Task: estimate the r2SCAN result for neutral zirconium on the hafnium site in ordered Hf0.5Zr0.5C (P4/mmm, #123) (32-site supercell).
Answer: density of states within about 0.4 eV of the Fermi level 0.128 states/eV per atom

Task: estimate the PBEsol result for NbSi4Ti (Amm2, #38).
Answer: volume 14.3 Å³/atom

Task: estimate the HSE06@PBE result for a 2D form of CdI2-type I2Mg (number of layers: 3).
Answer: computed smallest direct gap 4.867 eV

Q: What does HSE06@PBE give for the zinc blende BP (1 1 0) surface (F-43m, #216) (16.1 Å thick layer)?
A: The computed smallest direct gap is 2.362 eV.
In experiments on BP (F-43m), the smallest direct gap is 4.25 eV (film, photo- and electroreflectance).

Task: estimate the vdW-DF result for the zinc blende MgSe (1 1 0) surface (10.5 Å thick layer).
Answer: surface energy 0.57 J/m2

Task: estimate the HSE06@PBE result for the ordered Cd0.25Zn0.75O (11-20) surface (P3m1, #156) (4.9 Å thick layer).
Answer: ionization potential 7.27 eV

Q: What does PBE give for a slab cut parallel to the (001) plane of BH4Rb (thickness: approx. 10 Å, indexing: ordered cell, substitution: Cl for outermost H)?
A: The height between the outermost atoms is 9.795 Å and the distance from a replaced site to the nearest atom of the rest of the film is 1.790 Å.

Task: estimate the PBE result for AlBN2 (P3m1, #156).
Answer: volume 8.3 Å³/atom

Q: What does WC give for Al3As2Sb (P3m1, #156)?
A: The computed band gap is 0.50 eV.

Q: What does PBEsol give for TiTa2NbO8 (Imm2)?
A: The volume is 11.4 Å³/atom.

Q: What does PBEsol+D3(BJ) give for substitutional arsenic on the sulfur site in Cu2S2Sr (I4/mmm, #139) (sublattice concentration 1/10)?
A: The computed widest gap near the Fermi level is 0.668 eV and the computed gap between filled and empty levels is 0.000 eV.

Task: estimate the PBEsol result for the (001) surface of B20 MnSi (P213) (4.5 Å film).
Answer: surface energy 2.42 J/m2